First-principles data

We ran HSE06 on Ca7In2O10 (space group P-1, no. 2) and found that its theoretical band gap Eg is 4.62 eV.
When KMg2BiTe (space group Pnma, no. 62) is calculated with r2SCAN+rVV10, the theoretical density is 4.24 g/cm^3, the energy relative to the most stable decomposition products is -3 meV/atom and the cohesive energy is 2.71 eV atom⁻¹.
We ran HSE06 on Er6PtI10 (space group P-1) (remark: 4f levels left out) and found that its theoretical band gap Eg is 1.23 eV.
When a (0 0 1)-oriented SrIr3Ge3 surface (space group I4/mmm, no. 139) (slab: large) is calculated with the study of adsorption in BEEF-vdW (on RPBE's structures), the BEEF-vdW ensemble uncertainty in the H adsorption energy is 0.15 eV, the Bayesian error estimate for the CO adsorption energy (BEEF-vdW) is 0.22 eV and the BEEF-vdW error estimate for the adsorption energy of H relative to that of CO is 0.14 eV.
When CsTi3Bi4 (space group R-3m, no. 166) is calculated with r2SCAN+rVV10, the Wulff-averaged surface energy is 0.35 J/m2, the area fraction of the dominant facet family in the Wulff shape is 70 %, the Wulff shape flatness is 4.34, the equilibrium crystal shape (ECS) elongation is 1, the particle sphericity from the Wulff construction is 0.65 and the 5 nm particle formation energy is -0.277 eV atom⁻¹.
We ran r²SCAN on a (0 1 0)-oriented La2SiO4Te surface (space group Pbcm, no. 57) and found that its IP is 5.19 eV.
We ran the Bethe-Salpeter equation (on r2SCAN's bands) on KNa2BiO4 (space group P2/c) (gap: HSE06) and found that its BSE-calculated electron–hole binding energy of the lowest-lying spin-singlet exciton is 0.885 eV, its energy offset ΔE of the lowest optically bright exciton from the lowest singlet state is 348 meV, its energy difference ΔE between the first non-dark singlet state and the lowest singlet state is 0.000 meV, its total oscillator strength density of the lowest-lying bright exciton is 0.49 per nm³, its oscillator strength of the first bright exciton along its strongest polarization direction is 1.5 per nm³ and its ΔEST is 331.3 meV.
When MnGeO3 ilmenite is calculated with r2SCAN+U, the cell volume per atom is 10.5 A^3/atom. Experimentally, MnGeO3 (Pbca) has a volume of 12.20 Å³/atom (diffraction).
We ran r²SCAN on Co2ZnB2 (space group Cmmm, no. 65) and found that its theoretical density is 7.57 g/cm^3, its energy relative to the most stable decomposition products is 84 meV/atom, its cohesive energy is 4.81 eV atom⁻¹ and its total density of states (TDOS) at EF is 0.38 per eV per atom.
When Ba3Zr2O7 (space group I4/mmm) is calculated with HSE06, the theoretical min. direct gap is 4.85 eV and the theoretical band gap including spin-orbit coupling is 4.68 eV.
When a (0 1 1)-oriented La2Pd6Si surface (space group Immm, no. 71) is calculated with RPBE (remark: on (011), next to La and Pd), the dissociation barrier of adsorbed CO2 (RPBE) is 1.43 eV, the DFT-RPBE CO2 dissociation barrier starting from the gas-phase molecule is 0.93 eV and the transition-state energy ETS for dissociative adsorption of CO2 with the RPBE functional is 0.93 eV.
We ran r²SCAN on a (1 1 1)-oriented Sr3W2O9 surface (space group C2/c, no. 15) and found that its surface energy per unit area is 0.73 J/m2.